r²SCAN run on Nb5Si3 (P63/mcm) finished: volume = 16.2 Å³/atom; vs observed: Nb5Si3 (I4/mcm): volume 15.91 Å³/atom (diffraction)
r²SCAN+rVV10 run on OSSb₂Se (C2/m) finished: hole mass (at 5° from a) = 0.61 m_e, hole mass (along b) = 1.6 m_e, hole mass (at 5° from the normal to the ab plane) = 2.1 m_e
r²SCAN run on TmMgGa (P-62m) finished: states at the Fermi level = 0.11 per eV per atom
r²SCAN run on Cs3Na2YF9 (P-3m1) finished: volume = 18.4 Å³/atom